DFT results

Within DFT-HSE06, Pb3HfZrTiO9 (P3m1) (remark: doubtful: it includes the strain energy of another functional's geometry) is found to have an enthalpy of mixing ΔH_mix from the P3m1 end members Pb3Zr2TiO9 and Pb3Hf2TiO9 of 0.616 meV atom⁻¹.
Within DFT-PBEsol, the (001) aluminum orthotantalate surface (C2/m, #12) (slab thickness = 18.5 Å) is found to have a mean nearest-neighbour distance of 1.867 Å, a distance between the top and bottom atomic planes of the slab of 16.93 Å and a separation of the closest pair of atoms of 1.794 Å.
Al3PAs2 (P3m1, #156) (+1.2% in-plane biaxial strain, (0001)-oriented (pseudocubic {111})) was studied in DFT (LDA), where its calculated widest band gap in the vicinity of the Fermi level equals 1.298 eV and its calculated electronic gap between occupied and empty levels equals 1.298 eV.
Within DFT-r2SCAN, the (0001) Cu3Sn surface (P63/mmc, #194) (slab thickness = 6.3 Å) is found to have a surface energy per unit area of 1.09 J/m².
the (10-10) wurtzite gallium monoarsenide surface (P63mc, #186) (slab thickness = 13.7 Å) was studied in revPBE+D3(BJ) (remark: doubtful: it includes the strain energy of another functional's geometry), where its surface energy per unit area equals 0.85 J/m². In experiments on GaAs (F-43m), the surface energy is 0.73 J/m² (single crystal, (110) face, indentation bend fracture).
the (110) CuBS2 surface (I-42d, #122) (slab thickness = 3.5 Å) was studied in DFT-PBEsol, where its ionization potential (IP) equals 5.88 eV.
A 2D sheet of SnPtS4 (C2/m, #12) (2 monolayers) was studied in DFT (LDA), where its E_vac − E_CBM equals 5.31 eV.
The (10-10) surface of Ta2N (P-31m) (18.2 Å film) was studied in DFT-PBEsol, where its E_vac − E_F equals 4.13 eV.
Within DFT-HSE06, a 2D sheet of InGaS2 (R3m, #160) (number of layers: 1) is found to have a calculated band gap E_g of 2.99 eV.
the (11-20) Hg5Se2Te3 surface (R3m, #160) (slab thickness = 4.5 Å) was studied in DFT-PBEsol, where its E_vac − E_CBM equals 3.93 eV.
CsCdIBr2 (P4/mmm) was studied in WC (remark: doubtful: it includes the strain energy of another functional's geometry), where its enthalpy of mixing ΔH_mix from the Pm-3m end members CsCdBr3 and CsCdI3 equals 9.230 meV atom⁻¹.
the (100) GeSi2 surface (Imm2, #44) (H-terminated 7.8 Å slab) was studied in DFT-r2SCAN, where its E_vac − E_CBM equals 3.34 eV.
Pb2SSe (R-3m, #166) was studied in DFT-PBEsol, where its calculated band gap E_g equals 0.40 eV. Experiment gives PbS0.5Se0.5 (alloy, Fm-3m) a band gap of 0.33 eV (300 K).
Within PET-OMat-S (machine-learned potential), the Si_Al defect in chalcopyrite copper aluminium disulphide (1 of 8 replaced) is found to have a substitution energy E_sub of 2.43 eV.
A 2D sheet of PbSnO2 (P4/nmm, #129) (number of layers: 1) was studied in r2SCAN+rVV10, where its calculated band gap E_g equals 2.85 eV.
Within PET-OMAD-S (machine-learned potential), Ti4NbN5 (Immm, #71) is found to have a B_0 of 274 GPa.
A 2D sheet of PbSiN2 (P3m1, #156) (number of layers: 1) was studied in HSE06@PBE (remark: doubtful), where its E_vac − E_CBM equals 4.56 eV.
Cr2VO4 (Fd-3m) was studied in DFT-r2SCAN, where its density of states N(E) averaged over approximately E_F ± 0.4 eV equals 0.363 states/eV per atom, its spin polarization near the Fermi level equals 84.88 % and its maximum atom-resolved spin moment equals 3.173 μB.
the (11-20) Ti2CSn MAX phase surface (slab thickness = 4.8 Å) was studied in DFT-r2SCAN (remark: doubtful: it includes the strain energy of another functional's geometry), where its surface energy per unit area equals 2.08 J/m².
The (110) surface of L10 CoPt (P4/mmm) (5.7 Å film) was studied in DFT-r2SCAN (remark: doubtful: it includes the strain energy of another functional's geometry), where its surface energy per unit area equals 2.23 J/m².
gallium monotelluride (R3m, #160) was studied in HSE06@PBE, where its calculated minimum direct band gap equals 0.883 eV. Experimentally, GaTe (P63/mmc) has a smallest direct gap of 1.45 eV (film, optical transmission).
Within SevenNet-0 (machine-learned potential), GaAl3PAs3 (Cm, #8) is found to have a V/N of 22.8 Å^3/atom.
The (10-10) surface of w-BN (P63mc) (11.0 Å film) was studied in WC, where its calculated band gap E_g equals 3.77 eV. Measurements on bulk BN (hexagonal, P63/mmc) find a band gap of 5.8 eV (298 K).
Within DFT-r2SCAN, the (100) In3AsSb2 surface (I-4m2, #119) (slab thickness = 6.8 Å) is found to have an E_vac − E_CBM of 4.38 eV.